DFT results

## MnP-type PdGe (space group Pnma)
r2SCANh results
a: 5.747 Å
b-axis lattice constant: 3.567 Å
unit-cell edge length c: 6.229 Å
lab value: a = 5.782, b = 3.481, c = 6.259 Å (on the paper's own axes)

## zinc-blende mercuric selenide
rVV10 results
a: 6.292 Å
lab value: a = 6.074 Å (zinc blende)